{"compound": "cubic K2InBO4", "space_group": "F-43m, No. 216", "method": "MS2", "volume [Å³ per atom]": 16.0}
{"compound": "orthorhombic ZnB2CSi", "space_group": "Pmn21, No. 31", "method": "DFT-LDA", "volume [Å³ per atom]": 12.0}
{"compound": "rock salt SnP", "space_group": "Fm-3m, No. 225", "method": "SCAN", "volume [Å³ per atom]": 21.4}
{"compound": "monoclinic Li2InBiS4", "space_group": "C2/m, No. 12", "method": "vdW-DF", "volume [Å³ per atom]": 21.8}
{"compound": "orthorhombic BaSrZr2O6", "space_group": "Pmm2, No. 25", "system": "-1% uniaxial strain along [100]", "method": "PET-OMat-S (machine-learned potential)", "volume [Å³ per atom]": 14.8}
{"compound": "monoclinic BiSb3SeTe5", "space_group": "Cm, No. 8", "method": "PBE+D3", "volume [Å³ per atom]": 32.5}
{"compound": "orthorhombic Bi4S3Te3", "space_group": "Immm, No. 71", "system": "at 2 GPa", "method": "DFT-LDA", "volume [Å³ per atom]": 26.2}
{"compound": "Zr2SiGe", "space_group": "Pmmm", "method": "DFT (PBEsol)", "volume [Å³ per atom]": 18.1}
{"compound": "orthorhombic LiAgS2", "space_group": "Pnnm, No. 58", "method": "DFT (PBEsol)", "volume [Å³ per atom]": 18.0}
{"compound": "monoclinic GaB3N3As", "space_group": "Cm, No. 8", "system": "at 4 GPa", "method": "rev-vdW-DF2", "volume [Å³ per atom]": 11.2}
{"compound": "monoclinic Ge4SeTe3", "space_group": "C2/m, No. 12", "system": "at 2 GPa", "method": "DFT (PBEsol)", "volume [Å³ per atom]": 23.8}
{"compound": "diamond-cubic Ge", "space_group": "Fd-3m, No. 227", "method": "GFN1-xTB (tight binding)", "volume [Å³ per atom]": 24.4, "experiment": "volume = 22.63 Å³/atom (298 K, diffraction)"}
{"compound": "monoclinic Ta3VO10", "space_group": "Pm, No. 6", "method": "DFT-LDA", "volume [Å³ per atom]": 12.9}
{"compound": "tetragonal Au2CuSn", "space_group": "P4mm, No. 99", "method": "DFT (PBEsol)", "volume [Å³ per atom]": 17.3}
{"compound": "orthorhombic Nb2O5", "space_group": "Pmm2, No. 25", "method": "MACE-MPA-0 (machine-learned potential)", "volume [Å³ per atom]": 13.1, "experiment": "Nb2O5 (C2/c): volume = 11.91 Å³/atom (diffraction)"}
{"compound": "monoclinic ZrTi3Si4", "space_group": "Pm, No. 6", "system": "+0.75% biaxial strain in the (001) plane", "method": "PET-OMat-S (machine-learned potential)", "volume [Å³ per atom]": 15.8}